When Ta4NiCo (space group I422) (+1.5% uniaxial strain along [001], other dimensions held) is calculated with r²SCAN (remark: without LO-TO splitting), the top optical phonon is 318 cm⁻¹.
When PdRuF6 (space group R-3) (+0.5% biaxial strain in the (0001) plane) is calculated with SevenNet-0 (machine-learned potential) (remark: without LO-TO splitting), the top optical phonon is 501 cm⁻¹.
We ran PBEsol on Pb5Si3 (space group Pm) (remark: without LO-TO splitting) and found that its top optical phonon is 292 cm⁻¹.
When lanthanum arsenate (space group I41/a) (at 1.5 GPa) is calculated with PBEsol (remark: without LO-TO splitting), the top optical phonon is 808 cm⁻¹.
We ran PET-OMat-S (machine-learned potential) on Ge5C (space group P3m1) (remark: without LO-TO splitting) and found that its top optical phonon is 593 cm⁻¹.
We ran HSE12s on Sr2CaInO (space group P4/mmm) (remark: without LO-TO splitting) and found that its top optical phonon is 337 cm⁻¹.
We ran r²SCAN on KRbCaZn2Se4 (space group Cm) (remark: without LO-TO splitting) and found that its top optical phonon is 249 cm⁻¹.
We ran r²SCAN on Fe2Se3 (space group R-3c) (remark: without LO-TO splitting) and found that its top optical phonon is 300 cm⁻¹.
When CrGa2O4 (space group P-3m1) is calculated with r2SCAN+rVV10 (remark: without LO-TO splitting), the top optical phonon is 602 cm⁻¹.
When Ge4SSeTe2 (space group R3m) is calculated with MACE-MPA-0 (machine-learned potential) (remark: without LO-TO splitting), the top optical phonon is 221 cm⁻¹.
We ran PBEsol on Na2HfCl2Br4 (space group C2/m) (on the lattice of In2HfCl2Br4) (remark: without LO-TO splitting) and found that its top optical phonon is 284 cm⁻¹.
When Ag2CdGeS2Te2 (space group Fmm2) is calculated with PBEsol (remark: without LO-TO splitting), the top optical phonon is 313 cm⁻¹.
When Ag7Sn (space group Fm-3m) (+0.5% biaxial strain in the (111) plane) is calculated with r²SCAN (remark: without LO-TO splitting), the top optical phonon is 161 cm⁻¹.
When ScPtAs (space group F-43m) is calculated with MACE-MPA-0 (machine-learned potential) (remark: without LO-TO splitting), the top optical phonon is 203 cm⁻¹.
When InB5P6 (space group R3) is calculated with PBEsol (remark: without LO-TO splitting), the top optical phonon is 768 cm⁻¹.
When ScRhCuAl (space group F-43m) is calculated with PET-OMAD-S (machine-learned potential) (remark: without LO-TO splitting), the top optical phonon is 290 cm⁻¹.
We ran HSE06 on Ca2Rh3As (space group R-3m) (-1% biaxial strain in the (0001) plane) (remark: without LO-TO splitting) and found that its top optical phonon is 278 cm⁻¹.
We ran SevenNet-l3i5+D3(BJ) (machine-learned potential) on La2CCl2 (space group P-3m1) (remark: without LO-TO splitting) and found that its top optical phonon is 392 cm⁻¹.
When CuTlI4 (space group I-4) is calculated with PBEsol (remark: without LO-TO splitting), the top optical phonon is 152 cm⁻¹.
We ran r2SCAN+D3(BJ) on Sc3In2GaN6 (space group P3m1) (remark: without LO-TO splitting) and found that its top optical phonon is 688 cm⁻¹.
When In4SnSb (space group P4mm) is calculated with MACE-MPA-0 (machine-learned potential) (remark: without LO-TO splitting), the top optical phonon is 109 cm⁻¹.
When In5Ga2Sb5As2 (space group R3m) (at 3 GPa) is calculated with SevenNet-0 (machine-learned potential) (remark: without LO-TO splitting), the top optical phonon is 201 cm⁻¹.
When rocksalt strontia (space group Fm-3m) (+1.6% biaxial strain in the (001) plane, other dimensions held) is calculated with PBEsol (remark: without LO-TO splitting), the top optical phonon is 213 cm⁻¹. When unstrained SrO (Fm-3m) is measured, the highest zone-centre phonon is 224 cm⁻¹.
When TiPtSe3Te (space group P3m1) (on the lattice of HfPtSe3Te) is calculated with r2SCAN+D3(BJ) (remark: without LO-TO splitting), the top optical phonon is 261 cm⁻¹.